Simulation summary

SevenNet-l3i5 (machine-learned potential) gives Zr<sub>4</sub>HfO<sub>10</sub> [I4/m] (biaxial ε<sub>∥</sub> = +1%, (100) plane) an atomic volume of 11.4 Å3/atom. SevenNet-0 (machine-learned potential) predicts that VAlCs<sub>4</sub>P<sub>4</sub> [I222] has an atomic volume of 34.8 Å3/atom. SevenNet-0+D3(BJ) (machine-learned potential) predicts that Sr2ZrPbO6 [Pmm2] has an atomic volume of 15.1 Å3/atom. DFT-PBE predicts that SnZn<sub>2</sub>GeO<sub>6</sub> [R3] (biaxial ε<sub>∥</sub> = +2.25%, (0001) plane) has an atomic volume of 11.5 Å3/atom. PBE+U gives VNaF<sub>5</sub> [Pnma] an atomic volume of 15.0 Å3/atom. MACE-MPA-0 (machine-learned potential) predicts that SnBaSO<sub>6</sub> [F-43m] has an atomic volume of 12.9 Å3/atom. PET-MAD-S 1.6 (machine-learned potential) gives PtZrSi [Pnma] an atomic volume of 16.4 Å3/atom. In experiments on it, the volume is 16.17 Å³/atom (295 K, diffraction). PET-MAD-S 1.6 (machine-learned potential) gives Hf2S3O [P21] (+1.2% biaxial strain in the (001) plane) an atomic volume of 19.0 Å3/atom. AM05 gives CdHgS2 [Cm] (-1% uniaxial strain along [100]) an atomic volume of 25.4 Å3/atom. DFT-PBEsol predicts that antiperovskite InSc<sub>3</sub>N has an atomic volume of 17.2 Å3/atom. Experimentally, it has a volume of 17.60 Å³/atom (diffraction). vdW-DF-C09 predicts that Ba<sub>3</sub>AsSb [Pm-3m] has an atomic volume of 45.0 Å3/atom. MACE-MPA-0 (machine-learned potential) predicts that Al<sub>3</sub>Zr<sub>4</sub>C<sub>6</sub> [P6<sub>3</sub>/mmc] (ε_[0001] = +1.5%, uniaxial) has an atomic volume of 12.6 Å3/atom. DFT-r2SCAN predicts that PdPt<sub>3</sub>GeSi<sub>3</sub> [Pm] has an atomic volume of 15.4 Å3/atom. DFT-PBEsol predicts that Zr<sub>7</sub>P<sub>4</sub>O<sub>8</sub> [P-1] (ε_[010] = +1%, uniaxial) has an atomic volume of 15.8 Å3/atom. PET-OMat-S (machine-learned potential) predicts that Pd3AuCu4 [Pmm2] (-3% uniaxial strain along [001]) has an atomic volume of 13.9 Å3/atom. DFT-PBE predicts that Sn<sub>2</sub>CoFe [P6/mmm] (biaxial ε<sub>∥</sub> = +1.2%, (0001) plane) has an atomic volume of 17.9 Å3/atom. DFT-PBEsol predicts that CuBaF<sub>4</sub> [Cmc2<sub>1</sub>] has an atomic volume of 14.0 Å3/atom. In experiments on CuBaF4 (Cmc21), the volume is 14.46 Å³/atom (diffraction). DFT-PBEsol predicts that strontium orthoplumbate [Pbam] (ε_[100] = +0.75%, uniaxial) has an atomic volume of 15.6 Å3/atom. Measurements on unstrained Sr2PbO4 (Pbam) find a volume of 15.47 Å³/atom (diffraction). EAM (force field) predicts that NiCo<sub>2</sub>Ti [P4/mmm] (biaxial ε<sub>∥</sub> = -0.8%, (100) plane) has an atomic volume of 12.4 Å3/atom. DFT-PBE gives LaGaO3 [Imma] an atomic volume of 12.1 Å3/atom. As measured, LaGaO3 (Pnma) has a volume of 11.78 Å³/atom (diffraction). PET-OMat-S (machine-learned potential) gives zinc-blende CdSe [F-43m] (-1.5% uniaxial strain along [001]) an atomic volume of 29.8 Å3/atom. In experiments on unstrained CdSe (P63mc), the volume is 28.05 Å³/atom (diffraction). PET-OMAD-S (machine-learned potential) predicts that Sn<sub>3</sub>C<sub>6</sub>Si [R3m] has an atomic volume of 13.1 Å3/atom. PET-OMat-S (machine-learned potential) gives TaSr<sub>2</sub>ScO<sub>6</sub> [Pmm2] an atomic volume of 13.7 Å3/atom. DFT-PBE predicts that ilmenite zinc metastannate (biaxial ε<sub>∥</sub> = +0.5%, (0001) plane) has an atomic volume of 12.1 Å3/atom. DFT-PBEsol gives SnCdMgGeO<sub>6</sub> [R3] (ε_[1-100] = -1%, uniaxial) an atomic volume of 10.9 Å3/atom. PET-MAD-S 1.6+D3(BJ) (machine-learned potential) predicts that Sb2SSeI2 [P21/m] (-1.6% uniaxial strain along [001]) has an atomic volume of 30.8 Å3/atom. PET-OMat-S (machine-learned potential) gives zinc silicate-II (biaxial ε<sub>∥</sub> = -0.75%, (001) plane) an atomic volume of 11.8 Å3/atom. Experiment gives unstrained Zn2SiO4 (R-3) a volume of 12.46 Å³/atom (diffraction). PET-OMat-S (machine-learned potential) gives NbTi<sub>2</sub> [P-3m1] an atomic volume of 17.8 Å3/atom. DFT-PBE predicts that Ni<sub>2</sub>LuC [P6<sub>2</sub>22] has an atomic volume of 12.6 Å3/atom. DFT (LDA) gives Mn<sub>2</sub>Ti [P6<sub>3</sub>/mmc] (biaxial ε<sub>∥</sub> = -1%, (0001) plane) an atomic volume of 11.7 Å3/atom. As measured, unstrained Mn2Ti (P63/mmc) has a volume of 13.27 Å³/atom (diffraction). DFT-PBE predicts that CuLi<sub>2</sub>S<sub>2</sub> [P-4m2] (P-4m2 ordering, 33% unlike pairs) has an atomic volume of 16.6 Å3/atom. WC predicts that Ba2MgBr6 [P-3m1] has an atomic volume of 33.0 Å3/atom.